Calculated properties

delafossite YCuO2 (#166), Li_Cu, site fraction 1/13 / DFT (r2SCAN) / theoretical maximum gap around the Fermi energy: 2.996 eV / theoretical electronic gap between occupied and empty levels: 2.996 eV; vs measured: undoped YCuO2 (phase not stated): optical gap = 3.5 eV
MgZn2Se2Te (#44), Bi_Mg, site fraction 1/5 / hybrid DFT (HSE06) / theoretical maximum gap around the Fermi energy: 0.950 eV / theoretical electronic gap between occupied and empty levels: 0.950 eV / net spin magnetization integrated over the cell: 1 μB / largest local spin magnetic moment μ_spin: 0.320 μB
scheelite-type LuVO4 (#88), Ti_V, site fraction 1/4 / DFT (r2SCAN) / theoretical maximum gap around the Fermi energy: 2.731 eV / theoretical electronic gap between occupied and empty levels: 0.000 eV; vs measured: undoped LuVO4 (I41/amd): band gap = 3.8 eV (single crystal)
fergusonite LuTaO4 (#15), In_Lu, site fraction 1/4 / DD-RSH-CAM / theoretical maximum gap around the Fermi energy: 6.392 eV / theoretical electronic gap between occupied and empty levels: 6.392 eV
Pt2SSe3, Sb_Se (site 5 of 6) in a sheet, 8.33% Sb doping / hybrid DFT (HSE06) / theoretical maximum gap around the Fermi energy: 1.431 eV / theoretical electronic gap between occupied and empty levels: 0.000 eV
HgPb2Br4 (#12) / hybrid DFT (HSE06) / theoretical maximum gap around the Fermi energy: 2.091 eV / theoretical electronic gap between occupied and empty levels: 2.091 eV
antiferrodistortive SrTiO3 / PBE0 / theoretical maximum gap around the Fermi energy: 4.177 eV / theoretical electronic gap between occupied and empty levels: 4.177 eV; vs measured: band gap = 3.25 eV (perovskite, single crystal, 8 K, time-gated photoluminescence)
Mg2SiO4 (#164) / DSH / theoretical maximum gap around the Fermi energy: 8.969 eV / theoretical electronic gap between occupied and empty levels: 8.969 eV; vs measured: Mg2SiO4 (forsterite, Pnma): optical gap = 7.5 eV (single crystal, onset of absorption, possibly excitonic, band gap may be higher, optical transmission)
cubic double perovskite Sr2AlNbO6 / DD-r2SCANH / theoretical maximum gap around the Fermi energy: 5.484 eV / theoretical electronic gap between occupied and empty levels: 5.484 eV
Cd7HgS7Se (#8), neutral V_S (site 4 of 5), supercell of 32 atoms / RS-DDH / theoretical maximum gap around the Fermi energy: 2.299 eV / theoretical electronic gap between occupied and empty levels: 2.299 eV
MgHgZn2S4 (#160) / DFT (r2SCAN) / theoretical maximum gap around the Fermi energy: 1.414 eV / theoretical electronic gap between occupied and empty levels: 1.414 eV
CoSO4 (Pnma) / revPBE0 (remark: not the ground state) / theoretical maximum gap around the Fermi energy: 5.698 eV / theoretical electronic gap between occupied and empty levels: 5.698 eV / largest local spin magnetic moment μ_spin: 2.703 μB; vs measured: ordered moment = 3.2 μB (β, powder, for Co, non-collinear antiferromagnetic state, low temperature, neutron diffraction)
Rb2CuBr3 (#62), neutral V_Br (site 2 of 3), supercell of 48 atoms / hybrid DFT (HSE06) (remark: doubtful: the cell, or its vacuum, may be too small for this result) / theoretical maximum gap around the Fermi energy: 3.163 eV / theoretical electronic gap between occupied and empty levels: 0.000 eV
BeHgS2 (I-42d), Ag substituting for Be, 1 in 8 / DD-r2SCANH (remark: doubtful: differences from other cells or methods may come from unequal k-meshes, smearings or other settings) / theoretical maximum gap around the Fermi energy: 1.547 eV / net spin magnetization integrated over the cell: 1 μB / largest local spin magnetic moment μ_spin: 0.169 μB
SiGe2N4 (P21/m), Ga substituting for Ge (site 2 of 2), 1 in 8 / DFT (r2SCAN) (remark: doubtful: the moment doesn't fit the electron count, so bands are partly filled on this k-mesh) / theoretical maximum gap around the Fermi energy: 3.132 eV / theoretical electronic gap between occupied and empty levels: 0.000 eV
LiBaP (#187), Sr_Ba, site fraction 1/8 / hybrid DFT (HSE06) / theoretical maximum gap around the Fermi energy: 1.412 eV / theoretical electronic gap between occupied and empty levels: 1.412 eV
sillimanite (Al2SiO5) (#62) / AM05+SOC / theoretical maximum gap around the Fermi energy: 5.249 eV / theoretical electronic gap between occupied and empty levels: 5.249 eV; vs measured: band gap = 9.1 eV (single crystal, XPS valence edge plus core-level electron energy loss onset)
Sr2MnZnO2S2 (#8), Hg_Zn, site fraction 1/4 / HISS / theoretical maximum gap around the Fermi energy: 3.364 eV / theoretical electronic gap between occupied and empty levels: 3.364 eV / net spin magnetization integrated over the cell: 0.000 μB / largest local spin magnetic moment μ_spin: 4.114 μB
In4NPAs2 (#25), neutral P_In (next to 2 N), supercell of 32 atoms / M11 / theoretical maximum gap around the Fermi energy: 4.343 eV / theoretical electronic gap between occupied and empty levels: 4.343 eV
chalcopyrite CuGaTe2, Li_Cu, site fraction 1/8 / DFT (r2SCAN) / theoretical maximum gap around the Fermi energy: 0.829 eV / theoretical electronic gap between occupied and empty levels: 0.829 eV; vs measured: undoped CuGaTe2 (chalcopyrite, I-42d): band gap = 1.23 eV
CuSi2P3 (#9), As_P (site 2 of 3), site fraction 1/18 / M06 / theoretical maximum gap around the Fermi energy: 1.835 eV / theoretical electronic gap between occupied and empty levels: 1.835 eV
Ag2GaBO4 (#82), Ni_Ag (site 2 of 2), 25% Ni doping / TASK (remark: doubtful) / theoretical maximum gap around the Fermi energy: 0.303 eV
chalcopyrite ZnSiP2, Ru_Si, 25% Ru doping / DD-r2SCANH / theoretical maximum gap around the Fermi energy: 0.985 eV / theoretical electronic gap between occupied and empty levels: 0.985 eV; vs measured: undoped ZnSiP2 (I-42d): band gap = 2.08 eV (300 K, pseudodirect, reflectance spectra)
Ga2Al2PAs3 (#25), neutral H_i, supercell of 32 atoms / HSEsol / theoretical maximum gap around the Fermi energy: 1.175 eV / theoretical electronic gap between occupied and empty levels: 0.000 eV
Cd2Zn4SeTe5 (#156) / mBEEF / theoretical maximum gap around the Fermi energy: 0.817 eV / theoretical electronic gap between occupied and empty levels: 0.817 eV
In5AlP4Sb2 (#25), neutral P_In (next to 2 P and 2 Sb), supercell of 24 atoms / DD-r2SCANH / theoretical maximum gap around the Fermi energy: 0.581 eV / theoretical electronic gap between occupied and empty levels: 0.581 eV / net spin magnetization integrated over the cell: 0.000 μB / largest local spin magnetic moment μ_spin: 0.000 μB
Mg3Cd3S4Te2 (#6), neutral V_S (next to 3 Cd and 1 Mg), supercell of 24 atoms / revTPSS / theoretical maximum gap around the Fermi energy: 0.801 eV / theoretical electronic gap between occupied and empty levels: 0.801 eV
TlSn2Br5 (#69), Sb_Sn, site fraction 1/8 / DFT (r2SCAN) / theoretical maximum gap around the Fermi energy: 1.824 eV / theoretical electronic gap between occupied and empty levels: 0.000 eV
GaAl6N7 (Imm2), Si substituting for Al (site 3 of 3), 16.7% Si / DFT (PBEsol) / theoretical maximum gap around the Fermi energy: 2.763 eV / theoretical electronic gap between occupied and empty levels: 0.000 eV
Ag2Al2S3Se (#5), Cd_Ag, site fraction 1/8 / hybrid DFT (HSE06) / theoretical maximum gap around the Fermi energy: 2.337 eV / theoretical electronic gap between occupied and empty levels: 0.000 eV
Rb2GeClBr3 (#71) / DD-r2SCANH / theoretical maximum gap around the Fermi energy: 1.900 eV / theoretical electronic gap between occupied and empty levels: 1.900 eV
Cu3PS4 (#121), Ge_P, site fraction 1/4 / hybrid DFT (HSE06) / theoretical maximum gap around the Fermi energy: 1.918 eV / theoretical electronic gap between occupied and empty levels: 0.000 eV